Simulation summary

| compound | space group | case | theory | remark | result | observed |
|---|---|---|---|---|---|---|
| ordered Zr0.5Ti1.5C | P-3m1 | C-site N (next to 6 Ti), substitution level 1/12 | LDA | doubtful: it includes the strain energy of another functional's geometry | substitution energy -2.88 eV | - |
| ErH3O3 | P63/m | - | MACE-MPA-0 (machine-learned potential) | not the ground state | volume 8.4 Å³/atom | volume = 8.50 Å³/atom (diffraction) |
| ordered Cs0.5K0.5InI2 | P2/m | neutral vacancy on the Cs sublattice, 32 atoms/cell | r²SCAN | - | calculated widest gap near the Fermi level 1.673 eV; calculated gap between filled and empty levels 0.384 eV | - |
| Hf3SSe3Te2 | P3m1 | - | r2SCAN+D3(BJ) | - | lattice constant a 3.794 Å; lattice constant c 19.14 Å | - |
| Sr2AgAl | P21/m | (010) surface, 4.7 Å film | PBEsol | - | density of states within about 0.2 eV of the Fermi level 0.895 states/eV per atom | - |
| Ga2SeS | P2/m | sheet, 2 layers | HSE06+D3(BJ) | - | calculated band gap 2.60 eV | - |
| Zr2TiVS8 | P-3m1 | - | PBEsol+DMFT | - | largest lasting moment of a d shell in the paramagnet 0.963 μB; largest instantaneous moment of a d shell 1.909 μB | - |
| Ga2AlAs3 (100) surface | C2 | 18.0 Å thick film | PET-OMAD-S+D3(BJ) (machine-learned potential) | - | surface energy 1.01 J/m2 | - |
| zinc-blende mercury selenide | F-43m | Hg-site Sc, substitution level 1/16 | HSE06 | doubtful | substitution energy -2.79 eV | - |
| V3WRu2 | Cmmm | - | PBEsol | - | volume 13.5 Å³/atom | - |
| Sc8C3N | R-3m | neutral H interstitial, 48-atom cell, from the pure elements | PBEsol | - | defect formation energy -1.16 eV | - |
| Ba2Pt6AlP | R-3m | - | MACE-MPA-0 (machine-learned potential) | - | elastic constant C44 30.51 GPa; Poisson's ratio (Hill average) 0.356; longitudinal speed of sound in a polycrystal 3.538 km/s; transverse speed of sound in a polycrystal 1.674 km/s; elastic Debye temperature 201.5 K | - |
| Sr2ScRuO6 | R-3 | neutral vacancy on the O sublattice, 30 atoms per supercell, pure elements as reference | MACE-MPA-0 (machine-learned potential) | not the ground state | defect formation energy 3.48 eV | - |
| Ta4WC5 (100) surface | C2/m | 9.0 Å thick film | r²SCAN | - | surface energy 3.21 J/m2 | - |
| In2Te5 | Cmc21 | - | PET-OMAD-S+D3(BJ) (machine-learned potential) | - | energy of formation -0.16 eV/atom | In2Te5 (phase not stated): formation enthalpy = -191.7 kJ/mol |
| LaMnF5 | C2/c | - | BEEF-vdW | not the ground state | largest spin moment on one atom 4.594 μB | - |
| fluorite calcium fluoride | - | Ca-site Nb, substitution level 1/8 | B1WC | - | calculated widest gap near the Fermi level 6.548 eV; calculated gap between filled and empty levels 1.164 eV; net spin moment of the cell 1 μB; largest spin moment on one atom 0.773 μB | undoped CaF2 (fluorite, Fm-3m): band gap = 12.0 eV |
| IST (In3SbTe2) | Immm | (100)-oriented surface, 4.3 Å thick film | r2SCAN+SOC | doubtful | work function 4.55 eV | - |
| PbCd2ZnSe4 (010) surface | Cm | 8.5 Å thick film | PBEsol | - | electron affinity 3.87 eV | - |
| Ca2ScPt7P3 | I-4m2 | neutral vacancy on the P sublattice (4-fold site), 26 atoms per supercell, pure elements as reference | OFR2 | doubtful: it includes the strain energy of another functional's geometry | defect formation energy 3.43 eV | - |
| RbHg2InTe4 | I222 | neutral Te antisite on the Hg site, 32 atoms per supercell, pure elements as reference | PBEsol | doubtful | defect formation energy 0.94 eV | - |
| RbCdZrF7 | Cmcm | Cs substituting for Rb, 1 in 4 | r²SCAN | - | calculated widest gap near the Fermi level 6.137 eV; calculated gap between filled and empty levels 6.137 eV | - |
| BaPtIn2 | Cmcm | - | HSE06 | doubtful: it includes the strain energy of another functional's geometry | energy of formation -0.77 eV/atom | - |
| Zr3IrRhAuZn3 | P3 | Ir-site In, substitution level 1/6 | r2SCAN+rVV10 | doubtful: it includes the strain energy of another functional's geometry | substitution energy 1.45 eV | - |
| SrCaMgP2 | - | (110) surface slab, ~8 Å thick, indexed on the ordered crystal's axes | HISS | - | electron affinity 1.86 eV | - |
| La2Zn4Al3Si | C222 | Zn-site Ga (site 2 of 3), substitution level 1/12 | MACE-MPA-0 (machine-learned potential) | - | substitution energy -0.20 eV | - |
| Zr4AuIn3 | P4/mmm | Zr-site Hf (next to 8 In and 4 Zr), substitution level 1/16 | PBEsol | - | density of states within about 0.4 eV of the Fermi level 0.669 states/eV per atom | - |
| CaZnAl (100) surface | Imm2 | 6.8 Å thick film | BLYP | - | work function 2.60 eV | - |
| BaSc2As2 | I4/mmm | - | PBEsol | - | density of states within about 0.2 eV of the Fermi level 0.998 states/eV per atom | - |
| Au4Si (110) surface | I-42m | 8.0 Å thick film | HSEsol | - | calculated band gap 0.00 eV | - |
| AlNbO4 | P2/c | neutral O vacancy (next to 2 Al and 1 Nb), 48-atom cell, from the pure elements | HSE06 | doubtful: it includes the strain energy of another functional's geometry | defect formation energy 5.79 eV | - |
| SrBi2ZrO6 | R3 | Bi-site Sn (site 2 of 2), substitution level 1/8 | MACE-MPA-0 (machine-learned potential) | - | substitution energy 0.16 eV | - |